{"formula": "CuIn₂", "sg": "Fm-3m, No. 225", "case": "cell parameters taken from AuIn₂", "xc": "PET-OMat-S (machine-learned potential)", "remark": "without LO-TO splitting", "top optical phonon [cm⁻¹]": 98}
{"formula": "zircon lutetium orthovanadate", "case": "uniaxially strained by +1.5% along [001]", "xc": "GGA-PBE", "remark": "without LO-TO splitting", "top optical phonon [cm⁻¹]": 879, "experimental value": "unstrained LuVO4 (I41/amd): highest zone-centre phonon 901 cm⁻¹ (Raman)"}
{"formula": "Fe2CoNi", "sg": "Pmma", "xc": "MEAM (force field)", "remark": "without LO-TO splitting", "top optical phonon [cm⁻¹]": 421}
{"formula": "rock-salt titanium nitride", "sg": "Fm-3m, No. 225", "case": "uniaxially strained by -1.2% along [111]", "xc": "MEAM (force field)", "remark": "without LO-TO splitting", "top optical phonon [cm⁻¹]": 481}